[r2SCAN] AgNi8In3 [#160], at 7.5 GPa: calculated band gap = 0.0 eV
[AM05] Co4NiSi5 [P4/m] (remark: doubtful: it includes the strain energy of another functional's geometry): formation energy = -0.6 eV/atom
[LAK] gurimite (Ba3V2O8), +1% uniaxial strain along [1-100]: volume = 16 Å³/atom; vs observed: unstrained Ba3V2O8 (R-3m): volume 15.79 Å³/atom (diffraction)
[PBEsol] cubic TiLaO3 [#221]: volume = 12 Å³/atom; vs observed: volume 12.05 Å³/atom (diffraction)
[LDA] ordered TiIn0.5Al0.5 [#123], +0.8% biaxial strain in the (100) plane: density of states within about 0.2 eV of the Fermi level = 0.813 states/eV per atom, mean Fermi velocity = 3.176 10⁵ m/s, energy relative to the unstrained cell = 1.557 meV/atom, mean in-plane stress, positive in tension = 1.814 GPa
[HSE06+D3(BJ)] ordered SnS1.25Te0.75 [#156], +1% uniaxial strain along [1-100]: density of states within about 0.4 eV of the Fermi level = 0.170 states/eV per atom
[HSE06] CaCrCl6 [#148] (remark: doubtful): calculated band gap = 1.0 eV
[r2SCAN+rVV10] SiGe3N4O2 [P1], +3% biaxial strain in the (001) plane: hole mass (harmonic mean over directions) = 4.704 m_e
[r2SCAN] BaNiCl6 [#166]: median energy of the optical transitions = 1.695 eV
[rev-vdW-DF2] HfZrVS6 [#156]: net magnetic moment = 0.1 μB/atom
[r2SCAN] Li2TaO3 [#15]: formation energy = -2.6 eV/atom
[r2SCAN] Sc2CuIn3 [#156]: elastic constant C33 = 107.2 GPa, elastic constant C44 = 52.93 GPa, Poisson's ratio (Hill average) = 0.252, longitudinal speed of sound in a polycrystal = 4.546 km/s, transverse speed of sound in a polycrystal = 2.616 km/s, elastic Debye temperature = 311.7 K